- PtZn2Al [No. 194]: r²SCAN calculated E_gap 0.00 eV
- orthorhombic zirconium molybdate: optB88-vdW calculated E_gap 3.12 eV
- Ca3Zn5S5Se3 [No. 156]: HSE calculated E_gap 2.27 eV
- MnPt2 [No. 71]: AM05 (remark: not the ground state) calculated E_gap 0.00 eV
- BeZnSeTe [No. 160]: PBE0 calculated E_gap 3.12 eV
- Au2SbAsS4 [No. 1]: LAK calculated E_gap 1.37 eV
- MgRh2O6 [No. 162]: HSE calculated E_gap 0.00 eV
- InGa3Al2P6 [P3m1]: DD-r2SCANH calculated E_gap 2.01 eV
- HfTa3CN3 [No. 38]: r2SCAN+SOC calculated E_gap 0.00 eV
- RuCu7 [No. 123]: HSE12 calculated E_gap 0.00 eV
- BaLiCuSi [No. 160]: HSE calculated E_gap 0.00 eV
- Ag2ZrCl6 [No. 148]: HSE06+D3(BJ) calculated E_gap 4.06 eV
- B3N2P [No. 44], ε_biax = +1.2% in the (100) plane: BLYP calculated E_gap 1.25 eV
- Sr2ZnCdO2Te2 [Cm]: HSE calculated E_gap 2.43 eV
- Ga3Al2As4Sb [No. 160]: HISS calculated E_gap 0.94 eV
- YScCu2Ga2 [P-3m1], at 9 GPa: HSEsol calculated E_gap 0.00 eV
- Ta3IrGa5 [No. 189]: HSE calculated E_gap 0.00 eV
- BaFBr [No. 187], keeping the BaFI lattice: HSE calculated E_gap 5.52 eV; vs experiment: unstrained BaFBr (P4/nmm): band gap 8.3 eV (excitation spectrum threshold)
- Cu2NiSiO4 [No. 10], +0.8% uniaxial deformation along [001]: GW (G0W0 from HSE06) calculated E_gap 3.36 eV
- HfMoSe3Te [P3m1], on the lattice of TiMoSe3Te: HSE calculated E_gap 0.00 eV
- TiVGe [No. 139]: optB86b-vdW calculated E_gap 0.00 eV
- Tl2SnMg2Te4 [C2/m]: mBJ calculated E_gap 1.13 eV
- W2AlGaS8 [No. 8]: r2SCAN+SOC (remark: doubtful: the gap is so narrow that the bands may be crossed or inverted) calculated E_gap 0.12 eV
- Tl2ICl [No. 6]: LDA (VWN) calculated E_gap 1.53 eV